Calculated properties

Formula, Symmetry, System, Theory, Remark, Result, experiment
ordered FeSn0.5Ge0.5, "Immm, No. 71", -, DFT (LDA), -, mean atomic volume 12.9 Å3/atom, -
CsCdSb, P4/nmm, -, PET-MAD-S 1.6 (machine-learned potential), -, elastic stiffness constant C44 8.05 GPa; VRH Poisson's ratio 0.260; polycrystalline longitudinal sound velocity 2.484 km/s; transverse wave speed cT in a polycrystalline solid 1.415 km/s; Debye temperature from elastic constants 140.8 K, -
Zn2GeO4, "Imma, No. 74", -, DFT-r2SCAN, -, mean atomic volume 10.4 Å3/atom, Zn2GeO4 (R-3): volume = 13.41 Å³/atom (diffraction)
Ta3CN2, "Amm2, No. 38", -, DFT-HSE06, -, DOS near EF (about ±0.2 eV) 0.165 states/eV per atom, -
ZnCdHgAsI3, "Pm, No. 6", -, BEEF-vdW, -, E_form -0.49 eV/atom, -
MgCu2SiSe4, "Pmn21, No. 31", +1.2% uniaxial strain along [010], DFT (LDA), -, mean atomic volume 21.4 Å3/atom, "unstrained MgCu2SiSe4 (Pmn21): volume = 21.98 Å³/atom (293 K, diffraction)"
MnCo, "Pmma, No. 51", +0.5% biaxial strain in the (001) plane, DFT-PBEsol, -, lowest zone-center optical phonon frequency (negative if imaginary) 158.1 cm-1, -
InGaAl4N3P3, Cm, +1.5% uniaxial strain along [100], DFT-r2SCAN, -, unit-cell parameter a 18.82 Å; length of lattice vector b 3.537 Å; cell parameter along the c axis 5.736 Å; ρ 3.717 g cm⁻³; average nearest-neighbor distance 2.051 Å; minimum first-shell distance around In 2.203 Å, -
Ti4NbCo, P4/mmm, -, DFT-HSE06, -, DOS near EF (about ±0.2 eV) 0.755 states/eV per atom; spin polarization near the Fermi level -10.05 %; VRH shear modulus G 57.54 GPa; polycrystalline Young's modulus (Hill) 151.2 GPa; elastic stiffness constant C11 243.0 GPa; elastic stiffness constant C12 60.17 GPa, -
Mg2SiO4, "P-3m1, No. 164", -, PET-OMAD-S (machine-learned potential), -, "lattice thermal conductivity at 300 K, averaged over x, y and z 8.867 W m⁻¹ K⁻¹; in-plane (⊥ c) lattice thermal conductivity at 300 K 6.327 W m⁻¹ K⁻¹; c-axis κ_lat at 300 K 13.95 W m⁻¹ K⁻¹; Tr(κL)/3 at 300 K with zero isotopic mass variance 9.038 W m⁻¹ K⁻¹", "Mg2SiO4 (forsterite, Pnma): thermal conductivity = 4.8 W/(m K) (298 K, average of literature measurements, mostly 20-35 C), thermal conductivity = 5.1 W/(m K) (average value), thermal conductivity = 3.3 W/(m K) (ceramic)"
CsLaSSe, "R3m, No. 160", -, DFT-HSE06, -, mean atomic volume 34.4 Å3/atom, -
LiAg3TiSe4, "P-43m, No. 215", -, DFT-r2SCAN, -, mean atomic volume 25.6 Å3/atom, -
Nb3Ti3Ge2Si, "P-62m, No. 189", -, DFT-r2SCAN, -, computed bandgap energy 0.00 eV, -
CdI2-type HfS2, -, -, r2SCAN+D3(BJ), -, "lattice thermal conductivity at 300 K, averaged over x, y and z 13.92 W m⁻¹ K⁻¹; in-plane (⊥ c) lattice thermal conductivity at 300 K 19.39 W m⁻¹ K⁻¹; Tr(κL)/3 at 300 K with zero isotopic mass variance 14.03 W m⁻¹ K⁻¹", -
Mg2YSi2, "P4/mmm, No. 123", -, HSE12, -, computed bandgap energy 0.00 eV, -
Y2Se3, "R-3m, No. 166", -, r2SCAN+D3(BJ), -, mean atomic volume 28.3 Å3/atom, -
AlB4N5, "R3m, No. 160", at 15 GPa, DFT-PBEsol, -, mean atomic volume 6.5 Å3/atom, -
NaIrSSe, "R3m, No. 160", -, vdW-DF2, without LO-TO splitting, highest phonon wavenumber at q = 0 (without LO–TO splitting) 333 cm-1, -
Sc2ZrGaN, "P4/mmm, No. 123", -, MACE-MPA-0 (machine-learned potential), without LO-TO splitting, highest phonon wavenumber at q = 0 (without LO–TO splitting) 423 cm-1, -
Ta4ZnGeC2, "P-6m2, No. 187", on the lattice of V4ZnGeC2, HSEsol, -, computed bandgap energy 0.00 eV, -
Ag2CdPbS4, "I-42m, No. 121", -, DFT-r2SCAN, -, lowest zone-center optical phonon frequency (negative if imaginary) 34.07 cm-1, -
CuAuC8N6, "Cm, No. 8", -, rVV10, doubtful: it relaxed to a cell whose proportions differ from the given one's by over 8%, harmonic mean of the directional hole effective masses 2.218 m0; highest phonon frequency at q = 0 for the cell used in the calculation 2227 cm-1; ΔH_mix relative to CuC4N3 (Ima2) and AuC4N3 (Ima2) 25.86 meV/atom, -
CSi3, Pmmn, -, DFT-HSE06, -, mean atomic volume 14.7 Å3/atom, -
ErHBr2, P63/mmc, -, MACE-MPA-0 (machine-learned potential), doubtful: it includes the strain energy of another functional's geometry, E_form -1.67 eV/atom, -
Be3Zn3S5Se, "P3m1, No. 156", -, AK13, -, average high-frequency dielectric constant 4.839; isotropically averaged refractive index n(λ → ∞) 2.200; birefringence (ne − no) 0.030, -
TaB2F8, "C2/m, No. 12", on the lattice of VB2F8, rVV10, without LO-TO splitting, highest phonon wavenumber at q = 0 (without LO–TO splitting) 1208 cm-1, -
NaN3, "R-3m, No. 166", -, TPSS, -, computed bandgap energy 4.27 eV, -
RbAlSbH, "P3m1, No. 156", -, SevenNet-0+D3(BJ) (machine-learned potential), -, lowest zone-center optical phonon frequency (negative if imaginary) 61.13 cm-1, -
AgCuBi2Se4, "I-4, No. 82", at 4 GPa, DFT (LDA), -, computed Eg^dir 0.623 eV, -
CoNiAs, "P4/nmm, No. 129", -, vdW-DF2, -, mean atomic volume 13.8 Å3/atom, -
CdSiP2, "I-42d, No. 122", -1% biaxial strain in the (100) plane, DFT-PBEsol, doubtful, average high-frequency dielectric constant 11.05; isotropically averaged refractive index n(λ → ∞) 3.325, "unstrained CdSiP2 (I-42d): refractive index = 3.414 (at 632.8 nm, in the basal plane, 300 K)"
rocksalt CaO, -, at 12 GPa, DFT-PBEsol, -, ε(0) 12.6, "CaO (NaCl type, Fm-3m) at ambient pressure: static permittivity = 12"